DFT results

DFT-HSE06 predicts that Ge1 O6 Se2 (Pa-3, no. 205) has a computed band-gap energy of 5.82 eV. In experiments on Ge1 O6 Se2 (P21/c), the band gap is 5.27 eV (powder, optical diffuse reflectance). r2SCAN+rVV10 predicts that Zn2Te3O8 (C2/c) has a computed band-gap energy of 3.72 eV. In experiments on it, the band gap is 3.75 eV (single crystal, optical absorption). DFT-HSE06 gives Hg2NbOF5 (P1) a computed band-gap energy of 4.14 eV. DFT-HSE06 predicts that ordered BaZr0.5Ti0.5S3 (P2_1/c, no. 14) has a computed band-gap energy of 1.21 eV. DFT-PBEsol gives Ge1 Li2 O6 W1 (R3, no. 146) a computed band-gap energy of 2.87 eV. DFT-r2SCAN gives Ca1 Ge2 Pd2 (I4/mmm, no. 139) a computed band-gap energy of 0.00 eV. Experiment gives it a band gap of 0 eV (a metal, no gap). HSE06 with spin-orbit coupling predicts that Li1 P2 Pa1 (I4_1/amd, no. 141) has a computed band-gap energy of 0.68 eV. DFT-r2SCAN predicts that Fe1 Ir5 (P4/mmm, no. 123) has a computed band-gap energy of 0.00 eV.